Computed values

bcc magnesium | DFT-PBE | cell volume per atom: 22.8 Å3/atom [measured: Mg (P63/mmc): volume 23.79 Å³/atom (diffraction)]